formula & space group & system & expt. & method & remark & result \\
\hline
Sr$_{3}$Sm$_{4}$O$_{9}$ & R3 & - & - & r²SCANh & 4f levels left out & calculated min. direct gap 4.80 eV; calculated band gap with SOC 4.75 eV \\
Na$_{2}$Ni$_{3}$TiO$_{6}$ & C2/m & - & - & DFT (r2SCAN) & - & cell volume per atom 9.7 Å^3/atom \\
Bi$_{2}$RuO$_{5}$ & P2$_{1}$/c & - & - & DFT (r2SCAN) & - & magnetic moment 0.00 μB per atom \\
rhombohedral chromic sulfide & - & - & band gap 0.98 eV (powder, UV-Vis absorption) & hybrid DFT (HSE06) & - & calculated band gap 1.34 eV \\
Pd5Ag2Si3 & Pm & - & - & DFT (r2SCAN) & - & cell volume per atom 14.9 Å^3/atom \\
Sr$_{2}$HgIn & Fm$\bar{3}$m & - & - & r²SCAN+rVV10 & - & formation energy -0.57 eV/atom \\
Hf$_{2}$Ti$_{3}$Co$_{2}$Pd$_{13}$ & P4/mmm & - & - & PBEsol+DMFT at 600 K with a fixed double counting & - & percentage of magnetic-ion-derived states at the poorer edge of the DMFT gap E$_{g}$, reported as 0 if E$_{g}$ is zero or set by a wide band 0.00 % \\
HfTa$_{2}$Sn$_{3}$ & Fmmm & - & - & DFT (r2SCAN) & - & cell volume per atom 21.1 Å^3/atom \\
NbPdS3 & Pmma & - & - & r²SCAN+rVV10 & the magnetic order is undecided & magnetic moment 0.04 μB per atom \\
ZrTaCo$_{2}$ & P2$_{1}$/m & (210) slab, no spin & - & DFT (PBEsol) & - & workfunction 4.23 eV \\
NaBiMgIrO$_{6}$ & R3 & - & - & hybrid DFT (HSE06) & - & cell volume per atom 12.0 Å^3/atom \\
SmMn$_{2}$Ge$_{2}$ & P2$_{1}$/m & - & SmMn2Ge2 (tetragonal ThCr2Si2-type, FM-2, I4/mmm): saturation moment per atom 0.74 μB (single crystal, 2 K, vibrating sample magnetometry) & DFT (r2SCAN) & 4f moments left out & magnetic moment 0.00 μB per atom \\
NiSnTe$_{3}$ & P3 & - & - & r²SCAN+rVV10 & - & density ρ 6.83 g/cm3; decomposition energy (negative if stable) 31 meV per atom; cohesive energy 3.41 eV/atom; Fermi-level density of states 0.42 per eV per atom \\
MoSe$_{4}$ & Cccm & - & - & r²SCAN+rVV10 & - & magnetic moment 0.00 μB per atom \\
Mo$_{3}$Co$_{2}$BeC & Fd$\bar{3}$m & - & - & DFT (r2SCAN) & - & calculated band gap 0.00 eV \\
Cs2LiCu3F12 & R-3m & - & - & r²SCAN+U & - & magnetic moment 0.00 μB per atom \\
Ca5YNi3O12 & C2 & - & - & DFT (r2SCAN) & - & formation energy -2.38 eV/atom \\
cobalt monocarbide (CoC) & P$\bar{3}$m1 & - & - & r²SCAN+rVV10 & - & density ρ 6.55 g/cm3; decomposition energy (negative if stable) 187 meV per atom; cohesive energy 6.16 eV/atom; Fermi-level density of states 0.41 per eV per atom \\
CaAlO$_{2}$ & P2$_{1}$/c & - & - & DFT (r2SCAN) & - & calculated band gap 2.72 eV \\
SrCuMn$_{2}$O$_{5}$ & P2/c & - & - & r²SCAN+U & - & calculated min. direct gap 1.48 eV \\
NiSi$_{2}$S$_{5}$ & C2/m & - & - & r²SCAN+rVV10 & - & density ρ 2.67 g/cm3; decomposition energy (negative if stable) 161 meV per atom; cohesive energy 4.28 eV/atom \\
AlNb2O6 & P42/mnm & - & - & DFT (PBEsol) & - & maximum atomic magnetic moment μ$_{max}$ 0.19 Bohr magnetons; spontaneous magnetization 0.00 T; FM stabilisation energy against the most favourable competing order -13 meV per magnetic atom \\
In$_{5}$SnBi$_{3}$ & P$\bar{4}$3m & - & - & r²SCAN+rVV10 & - & calculated band gap 0.00 eV \\
Nb$_{6}$Si & C2/m & compare: mixture & - & BEEF-vdW & - & energy of formation ΔE$_{f}$ at the BEEF-vdW level -0.253 eV/atom; Bayesian error estimate for the energy of formation (BEEF-vdW) 0.064 eV/atom; spread in the energy relative to the mixture of competing phases 7 meV per atom; fraction of the ensemble in which it is lower in energy than the mixture of competing phases 11 % \\